Simulation summary

LDA run on NaCl-type RbBr finished: Voigt–Reuss–Hill shear modulus = 8.19 GPa, Young's modulus (Voigt–Reuss–Hill average) = 21.42 GPa, C11 = 46.62 GPa, C12 = 4.57 GPa, C44 = 3.82 GPa, highest phonon frequency at q = 0 for the cell used in the calculation = 105.5 1/cm [expt.: shear modulus 6.46 GPa (rock salt, single crystal, 295 K, Hill average of single-crystal constants, ultrasonic pulse), Young's modulus 17 GPa (polycrystal, 298 K), C11 31.57 GPa (NaCl structure, single crystal, 298 K, adiabatic, ultrasonic), C12 4.95 GPa (NaCl structure, single crystal, 298 K, adiabatic, ultrasonic), C44 3.83 GPa (single crystal, 260 K)]
optB88-vdW run on AgCs2PCl6 (Fm-3m, No. 225) finished: computed VBM–CBM gap = 0.9 eV
PET-OMat-S (machine-learned potential) run on ZnGeN2 (R-3m, No. 166), -1.2% (0001) biaxial strain finished: E(ε) − E(0) = 4.504 meV per atom, mean biaxial stress (tension positive) = -6.285 GPa
PBEsol run on zinc-blende BN finished: average electron effective mass = 0.38 m_e
PBEsol run on LiC (Immm, No. 71) finished: Debye characteristic temperature from elastic data = 679.8 K
PBE run on GaBP2 (R3m, No. 160), under uniaxial strain of +1.5% in the [11-20] direction finished: E(ε) − E(0) = 2.004 meV per atom, uniaxial stress (tension positive) = 2.570 GPa
PET-OMAD-S (machine-learned potential) run on HfTaC2 (P4/mmm, No. 123), fixed TaNbC2 cell finished: C44 = 136.5 GPa, Poisson's ratio (Hill) = 0.261, longitudinal sound speed in the polycrystalline material = 6.350 km s⁻¹, polycrystalline transverse sound velocity = 3.611 km s⁻¹, Debye characteristic temperature from elastic data = 537.7 K
r2SCANh run on Zn2CaN2 (P-3m1, No. 164) finished: computed VBM–CBM gap = 1.9 eV [expt.: band gap 1.8 eV (trigonal P-3m1, powder, 300 K, diffuse reflectance)]
PET-OMAD-S (machine-learned potential) run on pyrite-type FeTe2 finished: cell volume per atom = 20 Å^3/atom [expt.: FeTe2 (Pnnm): volume 21.44 Å³/atom (diffraction)]
r2SCAN run on Cu3Pt (Pmmm, No. 47) finished: formation energy per atom = -0.1 eV per atom [expt.: Cu3Pt (Pm-3m): formation enthalpy -43.2 kJ/mol]
r2SCAN run on D022 Al3Ti finished: ρph(300 K) in the ab plane = 9.252 μΩ·cm, phonon-limited resistivity along the c axis at 300 K = 10.10 μΩ·cm, electron-phonon mass enhancement parameter λ = 0.169, electron mean free path (EMFP) at 300 K = 16.02 nm [expt.: Al3Ti (I4/mmm): resistivity 20 μΩ cm (film, approximate value)]
RPBE run on Ca3NSb (Pm-3m), -1.6% uniaxial strain along [001] finished: cell volume per atom = 24 Å^3/atom [expt.: unstrained Ca3NSb (Pm-3m): volume 22.87 Å³/atom (diffraction)]
PET-MAD-S 1.6 (machine-learned potential) run on Sr2PBr (R-3m) finished: bulk modulus B = 33 GPa
SCAN run on rock-salt YS (Fm-3m, No. 225) finished: cell volume per atom = 21 Å^3/atom [expt.: volume 20.65 Å³/atom (diffraction)]
PBEsol run on PtTe (P4_2/mmc, No. 131) finished: C33 = 212.2 GPa, C44 = 9.81 GPa, highest phonon frequency at q = 0 for the cell used in the calculation = 217.3 1/cm, Poisson's ratio (Hill) = 0.423, longitudinal sound speed in the polycrystalline material = 3.379 km s⁻¹, polycrystalline transverse sound velocity = 1.231 km s⁻¹
r2SCAN run on AlBaSi (P-6m2, No. 187) finished: Debye characteristic temperature from elastic data = 351.9 K